v2-sregTM predicts that ZnAs2Te (space group R3m) has a hole conductivity effective mass (directional harmonic mean) of 0.248 m₀.

GGA-PBEsol gives HgAl8 (space group I4/mmm) a volume per atom of 17 Å^3/atom.

r2SCAN+D3(BJ) gives C7H3ClN2O2 (space group P-1) (at 3 GPa) a length of lattice vector a of 6.811 Å, a length of lattice vector b of 6.869 Å, a lattice parameter c of 7.482 Å, a crystallographic density D$_x$ of 1.934 g/cm^3, an average nearest-neighbor distance ⟨d$_{NN}$⟩ of 1.220 Å and a distance from hydrogen to the closest atom in its first coordination shell of 1.077 Å. As measured, C7H3ClN2O2 (P-1) has a = 7.226, b = 7.761, c = 7.797 Å (single crystal, 294 K, single-crystal X-ray diffraction, on the paper's own axes).

HSE gives lanthanum tantalate (space group Pbca) (+2.4% (001) biaxial strain, out-of-plane dimension fixed) an average nearest-neighbor distance ⟨d$_{NN}$⟩ of 2.027 Å, a distance from tantalum to the closest atom in its first coordination shell of 1.905 Å and a maximum distance from Ta to its first-shell neighbors of 2.176 Å.

PBEsol+DMFT predicts that Mn$_2$Ga$_5$ (space group P4/mbm) ((001)-plane biaxial strain: -1.5%) has a calculated bandgap energy of 0.0 eV.

GGA-PBEsol gives CaMgAg$_3$AuIn$_2$ (space group R3m) (R3m ordered phase, 17% dissimilar pairs) a crystallographic density D$_x$ of 8.554 g/cm^3, an average nearest-neighbor distance ⟨d$_{NN}$⟩ of 2.836 Å, a length of lattice vector a of 4.767 Å and a lattice parameter c of 48.21 Å.

TPSS predicts that CO2 (space group Pnma) (at 1 GPa) has a calculated lowest direct bandgap of 7.208 eV.

r²SCAN gives TiCu$_2$ (space group Cmcm) an average DOS within approximately ±0.2 eV of the Fermi level of 0.570 states/eV per atom, a near-E$_F$ spin polarization of 4.17 % and a largest on-site spin moment of 0.728 Bohr magnetons.

r²SCAN gives NBT (space group P4mm) an isotropic aggregate V$_S$ of 2.490 km s⁻¹ and a Debye temperature (elastic) of 355.3 K.

OFR2 gives La$_2$Sn$_2$O$_5$Se$_2$ (space group I4/mmm) a volume per atom of 18 Å^3/atom.

GGA-PBEsol predicts that CaNiSi$_2$ (space group P6$_3$/mmc) has a volume per atom of 17 Å^3/atom.

PET-OMat-S (machine-learned potential) predicts that PtFe$_4$Ni$_3$ (space group C2) has a lowest zone-centre optic mode frequency (negative when imaginary) of 99.21 cm⁻¹.